First-principles data

monoclinic PNO (Cc, No. 9) was studied in DFT-PBEsol (remark: without LO-TO splitting), where its highest Γ-point phonon frequency equals 1277 cm^-1.
Within PET-OMat-S (machine-learned potential), triclinic Ag4Pb2S2Te3Se (P1, No. 1) (remark: without LO-TO splitting) is found to have a highest Γ-point phonon frequency of 217 cm^-1.
Within DFT-PBEsol, tetragonal AuO (I41/a, No. 88) (remark: without LO-TO splitting) is found to have a highest Γ-point phonon frequency of 629 cm^-1.
Within HSE06+D3, α-CO (P213, No. 198) (P = 1 GPa) (remark: without LO-TO splitting) is found to have a highest Γ-point phonon frequency of 2239 cm^-1. Measurements on CO (P213) at ambient pressure find a highest zone-centre phonon of 2139 cm⁻¹ (Raman scattering).